NiTeS (C2/m) by derived from a Pourbaix diagram (r²SCAN, with tabulated energies of ions and oxides) => largest driving force per Ni atom to decompose in water at pH 0 from −0.2 to 0.2 V 0.75 eV
NiTeSe (No. 198) by derived from a Pourbaix diagram (r²SCAN, with tabulated energies of ions and oxides) => largest driving force per Ni atom to decompose in water at pH 0 from −0.2 to 0.2 V 0.72 eV